Computed values

[DFT-HSE06] ordered Sn0.2Si0.3Ge0.5 (space group Cm): calculated widest band gap in the vicinity of the Fermi level = 0.830 eV, calculated energy gap between occupied and unoccupied states = 0.830 eV
[DFT-PBE] Li5AgCl6 (space group C2/m), neutral Li vacancy (site 1 of 3), 24-atom cell: calculated widest band gap in the vicinity of the Fermi level = 3.966 eV, calculated energy gap between occupied and unoccupied states = 0.000 eV
[RPBE] Si3Ge (space group P-4m2), neutral Cu interstitial, 32-atom cell: calculated widest band gap in the vicinity of the Fermi level = 0.255 eV, calculated energy gap between occupied and unoccupied states = 0.000 eV
[DFT (LDA)] Ga2CS (space group R3m), selenium-on-sulfur substitution (Se_S), 1 in 7: calculated widest band gap in the vicinity of the Fermi level = 0.781 eV, calculated energy gap between occupied and unoccupied states = 0.781 eV
[DFT-PBE] ZnCd2S3 (space group Cmc2_1): calculated widest band gap in the vicinity of the Fermi level = 1.258 eV, calculated energy gap between occupied and unoccupied states = 1.258 eV
[DFT-r2SCAN] Al2GaPAs2 (space group Cm), neutral antisite phosphorus on the gallium sublattice (P_Ga), 36-atom cell: calculated widest band gap in the vicinity of the Fermi level = 0.773 eV, calculated energy gap between occupied and unoccupied states = 0.297 eV
[DFT-HSE06] Ga2InP3 (space group I-4m2), lead-on-indium substitution (Pb_In), 1 in 5: calculated widest band gap in the vicinity of the Fermi level = 1.086 eV, calculated energy gap between occupied and unoccupied states = 0.350 eV, net spin magnetic moment per cell = 1 μB, largest single-site spin moment (m_max) = 0.101 μB
[DFT-PBE] HfSiC2 (space group Cm), scandium-on-hafnium substitution (Sc_Hf) (site 1 of 2), under -1.5% of biaxial strain in the (11-20) plane (on the ordered crystal's own axes), 1 in 8: calculated widest band gap in the vicinity of the Fermi level = 1.032 eV, calculated energy gap between occupied and unoccupied states = 0.000 eV
[DFT-HSE06] Sr2SbCl (space group P3m1), neutral antimony vacancy defect (Vac_Sb), 36-atom cell (remark: doubtful): calculated widest band gap in the vicinity of the Fermi level = 0.684 eV
[DFT-HSE06] ZrTiS4 (space group P-3m1): calculated widest band gap in the vicinity of the Fermi level = 1.037 eV, calculated energy gap between occupied and unoccupied states = 1.037 eV
[PBEsol0] Sc2O3 (space group P-3m1), nitrogen-on-oxygen substitution (N_O) (4-fold site), 1 in 18 (remark: doubtful): calculated widest band gap in the vicinity of the Fermi level = 3.109 eV [lab value: undoped Sc2O3 (Ia-3): band gap = 6.0 eV (approximate)]
[DFT-PBEsol] Cs4F2ICl (space group P4/m), tellurium-on-chlorine substitution (Te_Cl), 1 in 4: calculated widest band gap in the vicinity of the Fermi level = 2.724 eV, calculated energy gap between occupied and unoccupied states = 0.353 eV
[DFT-PBEsol] ordered In0.25Ga0.25Al0.5Sb (space group I-42m), neutral antisite gallium on the aluminum sublattice (Ga_Al), 32-atom cell: calculated widest band gap in the vicinity of the Fermi level = 0.477 eV, calculated energy gap between occupied and unoccupied states = 0.477 eV
[GLLB-SC] ordered Sn0.25Ge0.75S0.25Se0.75 (space group Pm), neutral selenium vacancy defect (Vac_Se) (site 3 of 3), 32-atom cell: calculated widest band gap in the vicinity of the Fermi level = 0.820 eV, calculated energy gap between occupied and unoccupied states = 0.820 eV
[vdW-DF-cx] WSnO5 (space group Pm), tantalum-on-tungsten substitution (Ta_W) (site 1 of 2), 1 in 4: calculated widest band gap in the vicinity of the Fermi level = 1.734 eV, calculated energy gap between occupied and unoccupied states = 0.000 eV
[HSE06@PBE] W2LaNaO8 (space group C2), neutral oxygen vacancy defect (Vac_O) (site 1 of 2), 24-atom cell: calculated widest band gap in the vicinity of the Fermi level = 3.213 eV, calculated energy gap between occupied and unoccupied states = 2.502 eV [lab value: undoped W2LaNaO8 (I41/a): optical gap = 4.07 eV (powder, UV absorption spectroscopy)]
[DFT-HSE06] Mg3ZnO4 (space group P-42m), neutral Zn vacancy, under -1% of biaxial strain in the (001) plane, 32-atom cell: calculated widest band gap in the vicinity of the Fermi level = 3.048 eV, calculated energy gap between occupied and unoccupied states = 0.208 eV, net spin magnetic moment per cell = 2 μB, largest single-site spin moment (m_max) = 0.385 μB
[HSE06@PBE] beta-Si3N4 (space group P6_3/m): calculated widest band gap in the vicinity of the Fermi level = 5.795 eV, calculated energy gap between occupied and unoccupied states = 5.795 eV [lab value: Si3N4 (amorphous): band gap = 5.0 eV (approximate value)]
[vdW-DF-cx] Sb4SSe3I4 (space group Pm), neutral selenium vacancy defect (Vac_Se) (site 2 of 3), 24-atom cell: calculated widest band gap in the vicinity of the Fermi level = 1.222 eV, calculated energy gap between occupied and unoccupied states = 1.222 eV
[GLLB-SC] wurtzite SiGe (space group P63mc), neutral Si-on-Ge antisite, 36-atom cell: calculated widest band gap in the vicinity of the Fermi level = 0.792 eV, calculated energy gap between occupied and unoccupied states = 0.792 eV [lab value: Si0.5Ge0.5 (alloy, amorphous): optical gap = 1.45 eV (film, hydrogenated a-Si,Ge:H, about 50 at.% Ge, glow discharge, Tauc plot)]
[DFT-PBE] ordered In0.5Ga0.5N (space group Cm), germanium-on-gallium substitution (Ge_Ga) (site 1 of 3), 1 in 9: calculated widest band gap in the vicinity of the Fermi level = 0.278 eV, calculated energy gap between occupied and unoccupied states = 0.000 eV [lab value: In0.5Ga0.5N (alloy, wurtzite, P63mc): band gap = 1.75 eV (film, 295 K, optical absorption)]
[r2SCAN+D3(BJ)] ordered CuIn0.25Ga0.75O2 (space group P2/m): calculated widest band gap in the vicinity of the Fermi level = 1.094 eV, calculated energy gap between occupied and unoccupied states = 1.094 eV
[DFT-PBEsol] ZnSc2SiO6 (space group P2_1/c), neutral antisite silicon on the zinc sublattice (Si_Zn), 40-atom cell: calculated widest band gap in the vicinity of the Fermi level = 4.271 eV, calculated energy gap between occupied and unoccupied states = 0.000 eV
[HSE06@PBE] ZnS (space group Cm), neutral S interstitial, 30-atom cell: calculated widest band gap in the vicinity of the Fermi level = 2.445 eV, calculated energy gap between occupied and unoccupied states = 2.445 eV [lab value: undoped ZnS (phase not stated): band gap = 3.6 eV (300 K)]
[DFT-PBEsol] PbCl2-type CaF2, neutral fluorine vacancy defect (Vac_F) (3-fold site), 24-atom cell: calculated widest band gap in the vicinity of the Fermi level = 5.431 eV, calculated energy gap between occupied and unoccupied states = 0.851 eV [lab value: undoped CaF2 (fluorite, Fm-3m): band gap = 12.2 eV (low temperature)]
[PW91] CuNa2LiSe2 (space group P-6m2) (remark: doubtful: the k-points may have missed a band edge, or a crossing of bands): calculated widest band gap in the vicinity of the Fermi level = 0.585 eV
[DFT-PBEsol] BiSb3Se4Te2, 2D form: calculated widest band gap in the vicinity of the Fermi level = 0.816 eV, calculated energy gap between occupied and unoccupied states = 0.816 eV
[HSE06@PBE] spinel ZnGa2O4 (space group Fd-3m): calculated widest band gap in the vicinity of the Fermi level = 4.019 eV, calculated energy gap between occupied and unoccupied states = 4.019 eV
[HSE06@PBE] AlGaO3 (space group Cm): calculated widest band gap in the vicinity of the Fermi level = 4.973 eV, calculated energy gap between occupied and unoccupied states = 4.973 eV [lab value: AlGaO3 (alloy, R-3c): band gap = 6.45 eV (film, XPS energy-loss onset)]
[r2SCAN+D3(BJ)] ordered CdS0.25Se0.5Te0.25 (space group P3m1): calculated widest band gap in the vicinity of the Fermi level = 0.406 eV, calculated energy gap between occupied and unoccupied states = 0.406 eV
[DFT-PBEsol] ilmenite TiMgO3, neutral antisite titanium on the magnesium sublattice (Ti_Mg), 40-atom cell: calculated widest band gap in the vicinity of the Fermi level = 3.144 eV, calculated energy gap between occupied and unoccupied states = 0.000 eV [lab value: undoped TiMgO3 (geikielite, R-3): band gap = 3.7 eV]
[HSEsol] ordered Sn0.25Ge0.75Se2 (space group P-4), bismuth-on-germanium substitution (Bi_Ge) (site 1 of 2), 1 in 6 (remark: doubtful: a missing or small moment may come from starting with too little spin, or none): calculated widest band gap in the vicinity of the Fermi level = 0.367 eV, calculated energy gap between occupied and unoccupied states = 0.000 eV, net spin magnetic moment per cell = 0.000 μB, largest single-site spin moment (m_max) = 0.000 μB